Computed values

Pa₂OsAs (protactinium osmium arsenide) (R3̄m)
functional: DFT-r2SCAN
E_form: -0.75 eV per atom

SmAsTe (Pnma)
functional: DFT-r2SCAN
E_form: -1.41 eV per atom

Cs2PbAc2S5 (R3m)
functional: r²SCAN+rVV10
E_form: -1.87 eV per atom

Bi₂O₂S (Amm2)
functional: r²SCAN+D4
E_form: -1.04 eV per atom

Hf-Pd-Sn compound Hf₂Pd₂Sn (P4/mbm)
functional: DFT-r2SCAN
E_form: -0.67 eV per atom

Ti₂V₂O₉ (titanium vanadium oxide) (I4/m)
functional: DFT-r2SCAN
E_form: -2.83 eV per atom

LaGaTeO₆ (P312)
functional: DFT-HSE06
E_form: -2.11 eV per atom

Li-Sc-Tl compound Li₂ScTl (Fm3̄m)
functional: DFT-r2SCAN
E_form: -0.25 eV per atom

Zn₃H₂Cl₄ (C222)
functional: DFT-r2SCAN
E_form: -0.89 eV per atom

Na₂PbI₄ (sodium lead iodide) (I4/mmm)
functional: DFT-r2SCAN
E_form: -1.16 eV per atom

CsCl-type RhZn
functional: DFT-PBE
E_form: -0.37 eV per atom

alpha-ZrNCl (Pmmn)
functional: rev-vdW-DF2
E_form: -1.97 eV per atom

Li5Mn3O8 (C2/m)
functional: r²SCAN+U+rVV10
E_form: -2.15 eV per atom

ZnCr2TeSe3 (Imm2)
functional: DFT-r2SCAN
E_form: -0.75 eV per atom

PdBrCl (P2₁)
functional: r²SCAN+rVV10
E_form: -0.55 eV per atom

Zr-Be-Ga compound ZrBeGa (P6₃/mmc)
functional: DFT-r2SCAN
E_form: -0.55 eV per atom

Na₂WCl₆ (sodium tungsten chloride) (P3̄1c)
functional: r²SCAN+rVV10
E_form: -1.54 eV per atom

Mg₂SiS₄ (Pc)
functional: DFT-r2SCAN
E_form: -1.25 eV per atom

Pd-Tl compound PdTl (P6₃/mmc)
functional: DFT-r2SCAN
E_form: -0.21 eV per atom

chalcopyrite TlCuS₂
functional: r²SCAN+rVV10
E_form: -0.32 eV per atom
lab value: formation enthalpy = -93.59 kJ/mol (298 K, EMF with Cu4RbCl3I2 solid electrolyte)

Sr₃TiIrO₇ (strontium titanium iridium oxide) (I4mm)
functional: DFT-r2SCAN
E_form: -2.70 eV per atom

TaCoB₃ (tantalum cobalt boride) (Cmcm)
functional: DFT-PBE
E_form: -0.57 eV per atom

BaPdS₂ (barium palladium sulfide) (Cmcm)
functional: DFT-r2SCAN
E_form: -1.45 eV per atom

Mg-Zr-Al compound Mg₃Zr₄Al₉ (R3m), no spin
functional: DFT-r2SCAN
E_form: -0.43 eV per atom

V-Mo-Mn compound VMoMn (I4mm)
functional: DFT-r2SCAN
E_form: -0.03 eV per atom

AuP (gold phosphide) (I4₁/acd)
functional: DFT-r2SCAN
E_form: -0.05 eV per atom

Ni-Be-Al compound NiBe₄Al (F4̄3m)
functional: DFT-r2SCAN
E_form: -0.31 eV per atom

Li-Mo-Ga compound Li₂Mo₅Ga (P4/mmm)
functional: DFT-PBE
E_form: 0.13 eV per atom

(HClO)(Cl₂) (P2₁)
functional: r²SCAN+D4
E_form: -0.31 eV per atom

NdSeCl (P6̄2m)
functional: DFT-PBE
E_form: -2.06 eV per atom

Mg₆BiSb₃ (magnesium bismuth antimonide) (P3m1)
functional: r²SCAN+rVV10
E_form: -0.44 eV per atom

GdPt2Si2 (P4/nmm)
functional: r²SCAN+rVV10
E_form: -1.15 eV per atom